With PET-OMAD-S (machine-learned potential), we obtain for C40 molybdenum disilicide a modulus of rigidity (Hill average) of 133.3 GPa, a Hill Young's modulus EH of 327.6 GPa, a second-order elastic constant C11 of 385.4 GPa, a second-order elastic constant C12 of 81.40 GPa, a second-order elastic constant C13 of 129.3 GPa and a second-order elastic constant C33 of 364.1 GPa. Measurements on MoSi2 (I4/mmm) find a Young's modulus of 407 GPa (ceramic, sintered). Measurements on MoSi2 (tetragonal, I4/mmm) find a shear modulus of 166.5 GPa (sample density 6.041 g/cm3, about 97% dense). Calculations on HfNbO4 (No. 115) with MACE-MPA-0 (machine-learned potential) (remark: without LO-TO splitting) yield an ω_max(Γ) of 603 1/cm. Calculations on BaLuNi2O5 (No. 123) with PBE+U yield a max. atomic spin moment ms of 1.610 Bohr magnetons. Calculations on TiVMnRu (P4mm) with PET-OMat-S (machine-learned potential) (remark: without LO-TO splitting) yield an ω_max(Γ) of 360 1/cm. With DFT (PBE), we obtain for β-silicon nitride (+2.4% uniaxial strain along [1-100]) a hole effective mass mh* harmonically averaged over directions of 1.062 m_e. With MACE-MPA-0 (machine-learned potential), we obtain for Hf2NbNiSi4 (No. 6) a modulus of rigidity (Hill average) of 67.73 GPa, a Hill Young's modulus EH of 178.7 GPa, a Poisson's ratio (Voigt–Reuss–Hill average) of 0.319, a longitudinal sound velocity vl (polycrystalline) of 5.524 km/s, an isotropic aggregate VS of 2.849 km/s and a Debye temperature ΘD from the average sound velocity of 381.3 K. Calculations on Mn3Ru3AsP2 (P-62m) with DFT (PBE) yield a net spin moment of 1.3 μB per atom. With DFT (PBEsol), we obtain for GeTiO3 (P4mm) (remark: doubtful) a conduction-band effective mass of 1.16 m_e. With DFT (LDA), we obtain for PbSi4C3Ge2 (No. 160) (at 8 GPa) a N(E) within ~0.2 eV of EF of 0.176 states/eV per atom. Calculations on Sr2AuC (No. 63) with DFT (r2SCAN) yield a N(E) within ~0.2 eV of EF of 0.689 states/eV per atom. Calculations on NiMn2Se4 (Fd-3m) (+1.5% uniaxial strain along [001]) with DFT (PBE) (remark: doubtful) yield a crystallographic density Dx of 5.879 g cm⁻³, a mean nearest-neighbour distance of 2.380 Å, a shortest center-to-vertex distance in the Mn coordination polyhedron of 2.518 Å, a maximum first-shell bond length around manganese of 2.537 Å and an average Poisson strain of -0.408 %. With DFT (r2SCAN), we obtain for alpha-HGaO2 (No. 62) a cell volume per atom of 8 A^3/atom. In the lab, it shows a volume of 8.22 Å³/atom (293 K, diffraction). Calculations on LiPbSi (No. 194) (on the lattice of LiPbGe) with DFT (LDA) (remark: without LO-TO splitting) yield an ω_max(Γ) of 299 1/cm. With DFT (LDA), we obtain for FeCoPtNi (Pmmm) a N(E) within ~0.2 eV of EF of 0.802 states/eV per atom, a ⟨vF⟩ of 3.369 10⁵ m/s, a spin polarization near the Fermi level of -30.61 % and a max. atomic spin moment ms of 2.747 Bohr magnetons. With RPBE, we obtain for Sc4Ir7Co (No. 12) (remark: doubtful: it includes the strain energy of another functional's geometry) an E_form of -0.7 eV atom⁻¹. With DFT (PBEsol), we obtain for Heusler TiCo2Sn (Fm-3m) (-1% uniaxial strain along [110]) a ⟨vF⟩ of 2.670 10⁵ m/s, a max. atomic spin moment ms of 1.006 Bohr magnetons, an E(ε) − E(0) of 1.065 meV/atom and a longitudinal stress in uniaxial tension (+) or compression (−) of -2.281 GPa. When unstrained TiCo2Sn (Fm-3m) is measured, the ordered moment is 1.03 μB (for Co, Moment per Co).